DFT results

HSE06+D3(BJ) run on AuBF5 (P4/n, no. 85) (remark: doubtful: a missing or small moment may come from starting with too little spin, or none) finished: calculated band gap = 0.00 eV
HSE12s run on kesterite Cu2ZnSiS4 (I-4) finished: elastic constant C33 = 109.0 GPa, elastic constant C44 = 48.76 GPa, Poisson's ratio (Hill average) = 0.299, longitudinal speed of sound in a polycrystal = 5.623 km/s, transverse speed of sound in a polycrystal = 3.010 km/s, elastic Debye temperature = 378.9 K
GGA-PBEsol run on Ag2UO4 (Cmmm, no. 65) finished: formation energy = -1.69 eV per atom
EAM (force field) run on Ag2NiAu (P4/mmm, no. 123), P = 4.5 GPa finished: volume = 15.2 Å³ per atom
r²SCAN+rVV10 run on YCoGa5 (P4/mmm, no. 123) finished: density of states within about 0.2 eV of the Fermi level = 0.245 states/eV per atom
MACE-MPA-0 (machine-learned potential) run on WIr3Co2 (C2/m), -0.75% uniaxial strain along [001] finished: energy relative to the unstrained cell = 0.631 meV/atom, uniaxial stress, positive in tension = -1.952 GPa
GGA-PBEsol run on Al3B4N6As (R3m, no. 160), +0.8% (0001) biaxial strain finished: volume = 9.1 Å³ per atom
r²SCAN run on NbPbAs (P4/nmm, no. 129) finished: density of states within about 0.2 eV of the Fermi level = 0.469 states/eV per atom
HSE run on La4ScSbSe2 (P2/m, no. 10), with the lattice vectors of La4BiSbSe2 finished: calculated band gap = 0.00 eV
PET-OMat-S (machine-learned potential) run on Ga5Al3N5As3 (Pm) (remark: without LO-TO splitting) finished: highest zone-center phonon = 733 cm⁻¹
PET-OMat-S (machine-learned potential) run on Fe5GaGe2 (I4/mmm, no. 139) (remark: without LO-TO splitting) finished: highest zone-center phonon = 302 cm⁻¹
r²SCAN+rVV10 run on PdPtSe2O6 (P-1, no. 2) finished: hole mass (harmonic mean over directions) = 2.548 m_e
BLYP run on MnO (Cm, no. 8), P = 4 GPa finished: magnetic moment = 0.00 μB per atom
HSE run on MnPbSb2O8 (Cmmm, no. 65) finished: formation energy = -1.30 eV per atom
SOGGA run on Sn3In2Se6 (P-31m, no. 162) finished: density of states within about 0.4 eV of the Fermi level = 0.214 states/eV per atom
HSE06+D3 run on C18H4Cl4N4S4 (P-1, no. 2) finished: calculated smallest direct gap = 2.114 eV
r²SCAN run on In3AuAl3Ge2 (P-62m, no. 189) finished: lattice constant a = 6.982 Å, lattice constant c = 4.259 Å, density = 7.090 g/cm³, mean distance to the nearest neighbour = 2.741 Å, shortest distance from In to its first shell of neighbours = 2.843 Å, longest distance from In to its first shell of neighbours = 3.667 Å
r²SCAN run on Mg2Au2Ga (P4/mbm) finished: density = 9.188 g/cm³, mean distance to the nearest neighbour = 2.710 Å, lattice constant a = 7.058 Å, lattice constant c = 3.717 Å, shortest distance from Au to another atom = 2.709 Å
GGA-PBEsol run on NiCu9 (Cm), -3% uniaxial strain along [001], other dimensions held finished: density of states within about 0.2 eV of the Fermi level = 0.370 states/eV per atom, energy relative to the unstrained cell = 8.566 meV/atom, uniaxial stress, positive in tension = -7.882 GPa
PBEsol+DMFT run on MnCo3Al2 (P-3m1, no. 164), under uniaxial strain of +3% in the [0001] direction, other dimensions fixed finished: largest lasting moment of a d shell in the paramagnet = 3.271 μB, largest instantaneous moment of a d shell = 3.486 μB
revPBE0 run on Ca4SSe3 (R-3m, no. 166) finished: calculated smallest direct gap = 4.786 eV
MACE-MPA-0 (machine-learned potential) run on SrLaRu2Ge2 (P4mm, no. 99) finished: lowest optical phonon at the zone centre (negative if imaginary) = 84.59 cm⁻¹
PBE0 run on Rb2Ag2HfSe4 (C222) finished: calculated smallest direct gap = 3.699 eV, median energy of the optical transitions = 7.223 eV
DD-RSH-CAM run on Na2AgTlF6 (R3), at 5 GPa finished: calculated band gap = 5.65 eV
SevenNet-0 (machine-learned potential) run on ZnLi7 (Fm-3m, no. 225) (remark: without LO-TO splitting) finished: highest zone-center phonon = 291 cm⁻¹
r²SCAN run on Ba2PtO2F2 (I4/mmm, no. 139), -2.4% (110) biaxial strain finished: strain normal to the (110) plane = 2.045 %
GGA-PBEsol run on KCdCl2Br (P4/mmm, no. 123) finished: shear modulus (Hill average) = 13.20 GPa, Young's modulus (Hill average) = 34.99 GPa, elastic constant C11 = 63.98 GPa, elastic constant C12 = 20.04 GPa, elastic constant C13 = 18.46 GPa
GGA-PBEsol run on Cr2PdCu (P4/mmm) finished: density = 9.054 g/cm³, mean distance to the nearest neighbour = 2.527 Å, lattice constant a = 3.574 Å, lattice constant c = 3.934 Å, mean distance from the Pd site to its 12 nearest neighbours = 2.614 Å
rev-vdW-DF2 run on MoTe2 (P-6m2, no. 187), P = 2 GPa finished: electron effective mass = 0.47 electron masses
MACE-MPA-0 (machine-learned potential) run on Ta5Cr (P-3m1, no. 164) finished: shear modulus (Hill average) = 49.19 GPa, Young's modulus (Hill average) = 136.8 GPa, elastic constant C11 = 271.5 GPa, elastic constant C12 = 184.3 GPa, elastic constant C13 = 173.5 GPa, elastic constant C33 = 273.4 GPa
r²SCAN run on ZnNi3S4 (P-43m, no. 215) finished: density of states within about 0.2 eV of the Fermi level = 0.815 states/eV per atom, shear modulus (Hill average) = 26.01 GPa, Young's modulus (Hill average) = 66.91 GPa, elastic constant C11 = 88.38 GPa, elastic constant C12 = 33.98 GPa, elastic constant C44 = 25.25 GPa
WC run on monoclinic BaBiO3 (C2/m, no. 12) finished: volume = 16.8 Å³ per atom; vs experimental value: volume 16.35 Å³/atom (diffraction)